| Compound | Symmetry | System | Functional | Remark | Result | lab value |
|---|---|---|---|---|---|---|
| Cd2Hg3Se2Te3 | Imm2 | +1.5% biaxial strain in the (001) plane | DFT-PBEsol | - | E_strain 1.671 meV per atom; mean biaxial stress (tension positive) 0.570 GPa | - |
| body-centered cubic rubidium | - | - | DFT-PBEsol | - | bulk elastic modulus 3 GPa | bulk modulus 2.5 GPa (bcc) |
| strontium oxide | No. 129 | - | DFT (LDA) | doubtful | harmonic average of the effective mass of holes over crystal directions 1.489 m_0 | - |
| neighborite (sodium magnesium fluoride) | - | - | DFT-PBEsol | - | lowest zone-centre optic mode frequency (negative when imaginary) 89.77 1/cm; mean electronic dielectric constant ε∞ 1.988; polarization-averaged long-wavelength refractive index 1.410 | refractive index 1.364 (at 589 nm, 298 K, mean refractive index in sodium light) |
| ScPb3B3 | No. 160 | - | DFT-PBE | - | density of states within about 0.2 eV of the Fermi energy 0.620 states/eV per atom | - |
| Co2Pd2GeSi3 | No. 6 | - | DFT-PBE | - | density of states within about 0.2 eV of the Fermi energy 0.292 states/eV per atom | - |
| TaNiSi | No. 216 | - | DFT-PBEsol | - | elastic constant C44 80.96 GPa; Hill-averaged Poisson ratio 0.327; polycrystalline longitudinal sound velocity 5.536 km/s; shear sound speed (polycrystalline) 2.807 km/s; Debye characteristic temperature from elastic data 382.2 K | - |
| HgGeBr5Cl | - | sheet | LAK | doubtful | CBM depth below vacuum 5.1 eV | - |
| Sn2GeSeTe2 | No. 164 | - | PET-OMAD-S (machine-learned potential) | - | Hill shear modulus 24.32 GPa; VRH Young's modulus 62.28 GPa; elastic constant C11 77.96 GPa; elastic constant C12 21.27 GPa; elastic constant C13 40.53 GPa; elastic constant C33 65.61 GPa | - |
| calcium iodide | - | atomically thin sheet | LDA+SOC | - | calculated band gap Eg 3.3 eV | - |
| MoVS4 | - | atomically thin sheet, at the lattice parameters of HfVS4 | DFT-PBE | - | net spin moment 0.1 μB per atom | - |
| Ta2O5 | Pbam | - | DFT-PBEsol | doubtful: it includes the strain energy of another functional's geometry | ΔHf -2.8 eV atom⁻¹ | Ta2O5 (phase not stated): formation enthalpy -486 kcal/mol (298 K) |